DFT results

With MACE-MPA-0 (machine-learned potential), we obtain for the (100) face of Al3As2Sb (space group Imm2) (10.3 Å thin film) a surface energy of 0.58 J/m². With revPBE, we obtain for the (100) face of VZrP (space group Pnma) (9.8 Å thin film) (remark: doubtful: it includes the strain energy of another functional's geometry) a surface energy of 2.27 J/m². With r2SCAN+D4, we obtain for the (110) face of zinc blende beryllium telluride (13.9 Å thin film) a surface energy of 0.55 J/m². Calculations on the (010) face of AlGa2As3 (space group Imm2) (18.3 Å thin film) with BLYP+D3(BJ) (remark: doubtful: it includes the strain energy of another functional's geometry) yield a surface energy of 0.94 J/m². With PBE, we obtain for the (111) face of Cu3Au-type Pt3Mn (6.8 Å thin film) a surface energy of 1.67 J/m². Calculations on the (010) surface of TaVO5 (space group P21/m) (7.4 Å film) with r2SCAN yield a surface energy of 0.64 J/m². Calculations on the (010) face of alpha-lead fluoride (3.9 Å thin film) with LDA (remark: doubtful: it includes the strain energy of another functional's geometry) yield a surface energy of 0.32 J/m². With LDA, we obtain for the (110) face of L10 CuNi (space group P4/mmm) (3.5 Å thin film) (remark: doubtful: it includes the strain energy of another functional's geometry) a surface energy of 2.43 J/m². Calculations on the (110) surface of YScN2 (space group P4/mmm) (11.7 Å film) with SevenNet-0+D3(BJ) (machine-learned potential) yield a surface energy of 1.39 J/m². Calculations on the (110) surface of RhPtAl2 (space group P4/mmm) (8.8 Å film) with LDA yield a surface energy of 1.58 J/m². Calculations on the (110) face of RuMoSi (space group F-43m) (10.2 Å thin film) with r2SCAN yield a surface energy of 2.63 J/m². Calculations on the (110) face of face-centered cubic platinum (8.4 Å thin film) with r2SCAN (remark: doubtful: it includes the strain energy of another functional's geometry) yield a surface energy of 2.14 J/m². When Pt (Fm-3m) is measured, the mean surface energy is 2.49 J/m² (by extrapolating the liquid's surface tension to 0 K). With SevenNet-l3i5 (machine-learned potential), we obtain for the (110) face of Al2NiPt (space group P4/mmm) (6.3 Å thin film) a surface energy of 1.34 J/m². Calculations on the (100) face of alpha-tungsten trioxide (space group P4/ncc) (10.5 Å thin film) with PBE (remark: doubtful: it includes the strain energy of another functional's geometry) yield a surface energy of 0.76 J/m². Calculations on the (110) face of PbYPS (space group P4/mmm) (11.5 Å thin film) with PET-OMAD-S (machine-learned potential) yield a surface energy of 0.48 J/m². With PBEsol, we obtain for the (10-10) face of hexagonal Laves phase Cr2Ta (4.2 Å thin film) (remark: doubtful) a surface energy of 3.61 J/m². Calculations on the (110) surface of Ag3Br2I (space group I4/mmm) (5.8 Å film) with PET-MAD-S 1.6 (machine-learned potential) yield a surface energy of 0.13 J/m². With PBEsol, we obtain for the (010) face of NbTaP4 (space group Cm) (6.5 Å thin film) a surface energy of 2.10 J/m². With r2SCAN, we obtain for the (010) face of Zn2BeS2Se (space group Imm2) (11.1 Å thin film) a surface energy of 0.57 J/m². Calculations on the (001) face of Zr2Hf3 (space group C2/m) (14.5 Å thin film) with LDA (remark: doubtful: it includes the strain energy of another functional's geometry) yield a surface energy of 2.22 J/m². With BLYP, we obtain for the (001) face of B20 manganese monosilicide (space group P213) (4.5 Å thin film) (remark: doubtful: it includes the strain energy of another functional's geometry) a surface energy of 1.40 J/m². With PBE, we obtain for the (001) surface of rock-salt PbSe (space group Fm-3m) (15.3 Å film) (remark: doubtful: it includes the strain energy of another functional's geometry) a surface energy of 0.18 J/m². With BLYP, we obtain for the (11-20) surface of Pb4S2SeTe (space group R3m) (11.0 Å film) (remark: doubtful: it includes the strain energy of another functional's geometry) a surface energy of 0.29 J/m². With PBEsol, we obtain for the (110) face of GaB2As3 (space group Cmc21) (10.7 Å thin film) a surface energy of 0.93 J/m². Calculations on the (001) surface of rock-salt YBi (space group Fm-3m) (9.5 Å film) with PBE yield a surface energy of 0.48 J/m². Calculations on the (11-20) face of CdMgSSe (space group R3m) (8.3 Å thin film) with WC (remark: doubtful: it includes the strain energy of another functional's geometry) yield a surface energy of 0.49 J/m². With PBE, we obtain for the (100) face of VNbO5 (space group Pmn21) (7.4 Å thin film) a surface energy of 0.36 J/m². With r2SCAN, we obtain for the (100) face of argutite (germanium dioxide) (6.6 Å thin film) a surface energy of 1.18 J/m². Calculations on the (001) face of B1 strontium oxide (10.3 Å thin film) with SevenNet-l3i5 (machine-learned potential) yield a surface energy of 0.52 J/m². Calculations on the (110) face of CdMgSe2 (space group I-42d) (17.0 Å thin film) with MACE-MPA-0 (machine-learned potential) yield a surface energy of 0.36 J/m². With PET-OMAD-S (machine-learned potential), we obtain for the (001) face of Ru2GeSi (space group P21) (4.8 Å thin film) a surface energy of 2.28 J/m². With PBEsol, we obtain for the (110) surface of AlN (space group F-43m) (9.3 Å film) a surface energy of 2.43 J/m².